Simulation summary

Crystal  Symmetry  Case  measured  Functional  Electron-phonon coupling constant λ  Electrons' mean free path at 300 K [nm]
CrB-type nickel monoboride  -  (100) plane strained biaxially by -0.8%  -  PBEsol  0.204  12.68
rock-salt TaC  Fm-3m  at 8 GPa  TaC (rock salt, Fm-3m) at ambient pressure: electron–phonon coupling constant = 0.65 (powder, by McMillan's formula, specific heat and Tc with McMillan formula)  r2SCAN  0.900  4.100
Cu  Fm-3m  at 12 GPa  Cu (Fm-3m) at ambient pressure: electron–phonon coupling constant = 0.08 (femtosecond pump-probe reflectivity)  r2SCAN  0.110  45.42
fluorite-type AuGa2  -  lattice parameters set to AuAl2 values  unstrained AuGa2 (fluorite, Fm-3m): electron–phonon coupling constant = 0.442 (single crystal, by McMillan's formula, from measured Tc, assuming mu* = 0.1)  r2SCAN  0.511  12.56